First-principles data

Task: estimate the r²SCAN fit to orders, Monte Carlo result for BaVHO2 in P4/mmm.
Answer: Néel temperature TN from a fit to the energies of magnetic orderings 400 K

Task: estimate the r²SCAN+U fit to orders, Monte Carlo result for CoF3 in Imma.
Answer: Néel temperature TN from a fit to the energies of magnetic orderings 420 K
In experiments on CoF3 (R-3c), the Néel temperature is 460 K.

Q: What does r²SCAN+rVV10 fit to orders, Monte Carlo give for Li3FeSe2I2 in P-4m2 (transition: Néel)?
A: The Néel temperature TN from a fit to the energies of magnetic orderings is 452 K.

Q: What does r²SCAN+U+rVV10 fit to orders, Monte Carlo give for Cs3Fe2Cl9 in P-3m1?
A: The Néel temperature TN from a fit to the energies of magnetic orderings is 100 K.
Measurements on Cs3Fe2Cl9 (P63/mmc) find a Néel temperature of 5.4 K (roughly, by neutron diffraction, on a powder).

Task: estimate the r²SCAN+U fit to orders, Monte Carlo result for NiFe3O5F in P2_1.
Answer: Néel temperature TN from a fit to the energies of magnetic orderings 650 K

Q: What does r²SCAN+U fit to orders, Monte Carlo give for Ni2PtO4 in Cmmm (transition: Néel)?
A: The Néel temperature TN from a fit to the energies of magnetic orderings is 233 K.

Task: estimate the r²SCAN+rVV10 fit to orders, Monte Carlo result for CrVF4 in C2/m (transition: Néel).
Answer: Néel temperature TN from a fit to the energies of magnetic orderings 29 K

Q: What does r²SCAN+U fit to orders, Monte Carlo give for Fe3CrO6 in R32 (transition: Néel)?
A: The Néel temperature TN from a fit to the energies of magnetic orderings is 595 K.

Q: What does r²SCAN+rVV10 fit to orders, Monte Carlo give for Mn4As2Te in R-3m (transition: Néel)?
A: The Néel temperature TN from a fit to the energies of magnetic orderings is 428 K.

Q: What does r²SCAN+U+rVV10 fit to orders, Monte Carlo give for VTcCl6 in P-31c (transition: Néel)?
A: The Néel temperature TN from a fit to the energies of magnetic orderings is 115 K.

Q: What does r²SCAN fit to orders, Monte Carlo give for AuCrSe2 in P6_3/mmc (transition: Néel)?
A: The Néel temperature TN from a fit to the energies of magnetic orderings is 141 K.

Task: estimate the r²SCAN+U fit to orders, Monte Carlo result for RbFeO2 in P2_12_12_1 (transition: Néel).
Answer: Néel temperature TN from a fit to the energies of magnetic orderings 808 K